DFT-PBE run on rhombohedral HfNbCN (#160), +4.5% biaxial strain in the (0001) plane, other dimensions held finished: near-Fermi-level density of states (DOS, window half-width ≈ 0.2 eV) = 0.369 states/eV per atom, Fermi-surface average of v_F = 6.160 10⁵ m/s
MACE-MPA-0 (machine-learned potential) run on tetragonal MnCuZnAl (#99) finished: bulk modulus = 120 GPa
PW91 run on tetragonal HfZrO₄ (#115), +1.12% shear strain between [110] and [001] (remark: doubtful) finished: hole effective mass m_h* harmonically averaged over directions = 1.301 mₑ
rigid-ion Morse (force field) run on rhombohedral MgNiFe₄O₈ (#160) finished: volume per atom = 10.1 Å³/atom
MACE-MPA-0 (machine-learned potential) run on CoZnTe2 (P-4m2) finished: bulk modulus = 42 GPa
DFT-r2SCAN run on rocksalt YTe (#225) finished: volume per atom = 29.3 Å³/atom; vs experiment: volume 28.30 Å³/atom (diffraction)
DFT-PBEsol run on cubic MnAl (#221) finished: net spin moment = 0.92 Bohr magnetons per atom
DFT-PBEsol run on SnO₂, two-dimensional crystal, +1% uniaxial strain in its plane, at right angles to a shortest lattice vector finished: electron effective mass = 0.35 mₑ